DFT results

Formula	Symmetry	System	Method	Remark	Result	measured
ZnHg2SSe2	P3m1, No. 156	-	HSE06	-	calculated band gap 0.31 eV	-
MgBe3SeTe3	R3m, No. 160	-	r²SCAN	without LO-TO splitting	ω_max(Γ) 532 cm^-1	-
YFCl2	P63/mmc, No. 194	-	HSE06+D3	-	calculated band gap 5.93 eV	-
GeSi5	P3m1, No. 156	at 1.5 GPa	r²SCAN	-	unit cell dimension a 3.852 Å; c-axis length 9.426 Å; mass per unit volume 2.921 g/cm³; mean nearest-neighbour (NN) spacing 2.348 Å; distance from silicon to the closest atom in its first coordination shell 2.338 Å; first-shell Si bond distance (max.) 2.389 Å	-
Ga4HgP4S	R3m, No. 160	-	PBEsol	-	V/N 20.9 Å³ per atom	-
MoBr6	R-3, No. 148	at 4 GPa	sX-LDA	doubtful: the gap is so narrow that the bands may be crossed or inverted	calculated minimum direct energy gap 0.169 eV	-
Ag3Pd	I4/mmm, No. 139	-	r²SCAN	-	DOS within ~0.2 eV of EF 0.262 states/eV per atom; Fermi velocity averaged over the Fermi surface 11.07 10⁵ m/s; free-carrier plasma energy averaged over all directions 7.443 eV; free-carrier plasma energy in the ab plane 7.291 eV; intraband plasma frequency ωp (E ∥ c) 7.738 eV; direction-averaged ρλ 10.50 10⁻¹⁶ Ω m²	-
LuSeF	P4/nmm	on the lattice of LaSeF	SCAN+rVV10	-	calculated band gap 2.01 eV	-
RuB2	Pmmn	+0.75% shear strain between [001] and [100]	HISS	-	calculated band gap 0.00 eV	unstrained RuB2 (orthorhombic layered, puckered boron honeycomb, Pmmn): band gap 0 eV (metallic, no gap)
In3Al2P4Bi	R3m, No. 160	-	PBEsol	-	V/N 25.5 Å³ per atom	-
layered perovskite dirubidium manganese tetrafluoride	-	-	AM05	not the ground state	wavenumber of the lowest-lying optical phonon at the Brillouin zone centre (negative if imaginary) 63.77 cm^-1	-
chromium tetraboride	Immm, No. 71	+1.6% biaxial strain in the (001) plane	vdW-DF3-opt1	-	DOS within ~0.2 eV of EF 0.135 states/eV per atom; E_strain 7.259 meV atom⁻¹; avg. in-plane stress (+ = tension) 9.559 GPa	-
W2HfC2	C2/m, No. 12	-	r²SCAN	-	V/N 12.3 Å³ per atom	-
SnMn2S4	Cmmm, No. 65	+0.75% shear strain between [010] and [100]	r²SCAN	-	total magnetic moment per atom 0.00 Bohr magnetons per atom	-
Ni7Li	Fm-3m, No. 225	-	PBEsol+DMFT	-	largest long-lived d-shell local moment in the paramagnetic state 0.287 μ_B; highest instantaneous on-site magnetic moment of the d electrons 1.029 μ_B; mass enhancement m*/m 2.185	-
Ga7As6P	I-4m2	-	r²SCAN	-	V/N 22.4 Å³ per atom	-